NbMoSe2Te2 [P-6m2] by r2SCAN (remark: doubtful) => D(E) averaged from about 0.4 eV below to about 0.4 eV above E_F 0.476 states/eV per atom
InGa₂Al₃As₆(0 1 0) surface [Cm], 18.3 Å slab by WC => ionization potential (IP) 5.05 eV
CdZnO₂(112̄0) surface [P3m1], 3.4 Å slab by PBE+D4 => CBM depth below vacuum 4.38 eV
Si2CN4 [Aea2] by PBEsol => V/N 13.4 Å3/atom
HfZrCN [P3m1] by PBEsol (remark: without LO-TO splitting) => maximum zone-center phonon frequency (no LO-TO splitting) 702 cm^-1
InGaN₂(0 1 0) surface [Pmc2₁], 11.7 Å slab by PET-MAD-S 1.6 (machine-learned potential) => E_surf 1.59 J/m2
ZrO2 [Pca21] by RPBE => calculated band-gap energy 3.79 eV [measured: ZrO2 (phase not stated): band gap = 5.7 eV (approximate)]
TiPtS₄ [P3̄m1], titanium-site indium (In_Ti), on 1 of 4 sublattice sites by rev-vdW-DF2 => D(E) averaged from about 0.4 eV below to about 0.4 eV above E_F 0.184 states/eV per atom
Sn₂GeSi₅ [Amm2] by LDA => bulk elastic modulus 77 GPa
Pt₃Hg [Pm3̄m], mercury-site gallium (Ga_Hg), on 1 of 8 sublattice sites by PBEsol => D(E) averaged from about 0.4 eV below to about 0.4 eV above E_F 0.864 states/eV per atom
Ga₂AlP₂Sb [Imm2], gallium-site iron (Fe_Ga) (next to 2 P and 2 Sb), 1-in-10 doping, with -2.25% equibiaxial strain parallel to (001), a {001} plane of the underlying tetragonal lattice by PBEsol (remark: doubtful: the moment doesn't fit the electron count, so bands are partly filled on this k-mesh) => net spin magnetisation per cell 2.624 Bohr magnetons, maximum local spin moment 1.986 Bohr magnetons
FeAs4 [C2/c], (001) surface, 20.7 Å film by PBEsol (remark: doubtful) => average nearest-neighbor distance 2.314 angstrom, extent of the slab's atomic coordinates along the surface normal 18.69 angstrom, minimum interatomic distance 2.211 angstrom
TiIrSi₂(0 1 0) surface [Pmc2₁], 4.7 Å slab by PBE => workfunction 4.78 eV
2H-tungsten ditelluride [P6₃/mmc], freestanding sheet, 4 layers thick by LDA => ionization potential (IP) 4.78 eV
1T-tantalum disulfide, freestanding sheet, 3 layers thick by r2SCAN => workfunction 5.13 eV [measured: TaS2 (P-3m1): work function = 5.2 eV]
Pt₃S₂Se₄ [P3̄m1], neutral selenium vacancy (V_Se) (site 2 of 2), 36-atom supercell by PBE+D3(BJ) => D(E) averaged from about 0.4 eV below to about 0.4 eV above E_F 0.257 states/eV per atom
Au2Ag [P-3m1] by PBEsol => E_f -0.03 eV atom⁻¹
EuIn₂Bi₂ [P3̄m1] by PBEsol => maximum local spin moment 6.889 Bohr magnetons
Ru₂PtNi₂Al₅(1 1 0) surface [P4/mmm], 4.3 Å slab by r2SCAN+rVV10 => workfunction 4.90 eV
L10 NiCu(1 1 0) surface [P4/mmm], 10.5 Å slab by PBEsol => average nearest-neighbor distance 2.442 angstrom, extent of the slab's atomic coordinates along the surface normal 8.736 angstrom, minimum interatomic distance 2.407 angstrom
tetragonal BaO2 [I4/mmm], F substituting for O, 25% F by PBE => net spin magnetisation per cell 0.998 Bohr magnetons, maximum local spin moment 0.652 Bohr magnetons
boron nitride [P6̄m2], freestanding sheet, 4 layers thick by rSCAN (remark: doubtful) => ionization potential (IP) 6.17 eV
Y₂TaNbO₈ [C2], yttrium-site zirconium (Zr_Y) (site 2 of 2), on 1 of 4 sublattice sites by rSCAN => net spin magnetisation per cell 1 Bohr magnetons, maximum local spin moment 0.716 Bohr magnetons
Ge3CSi12 [Pm] by PBEsol => D(E) averaged from about 0.4 eV below to about 0.4 eV above E_F 0.082 states/eV per atom, excess enthalpy over a mechanical mixture of R3m GeSi₃ and R3m CSi₃ 47.59 meV atom⁻¹
rock-salt PbTe [Fm-3m] by PBEsol => a-axis length 6.442 angstrom [measured: a = 6.46 Å (single crystal, 300 K)]
HfPd₂(1 1 0) surface [I4/mmm], 4.8 Å slab by PBE => E_surf 1.46 J/m2
Ga₄SnO₈ [C2/m] by SevenNet-l3i5 (machine-learned potential) => E_f -1.80 eV atom⁻¹
silicon carbide [P6̄m2], freestanding sheet, 2 layers thick by rev-vdW-DF2 (remark: doubtful) => CBM depth below vacuum 3.38 eV [measured: SiC (6H, P63mc): electron affinity = 3.8 eV]
Al₃GaTe₄, freestanding sheet by SCAN => CBM depth below vacuum 3.48 eV
hexagonal tungsten carbide [P6̄m2], carbon-site oxygen (O_C), 1-in-18 doping, with +0.5% equibiaxial strain parallel to (0001) by rev-vdW-DF2 => D(E) averaged from about 0.4 eV below to about 0.4 eV above E_F 0.113 states/eV per atom
wurtzite AgBr [P63mc], (11-20) surface, 4.4 Å film by PBE (remark: doubtful: it includes the strain energy of another functional's geometry) => E_surf 0.06 J/m2
Cd₄SSeTe₂ [Pmm2] by WC => harmonic average of the effective mass of holes over crystal directions 0.126 mₑ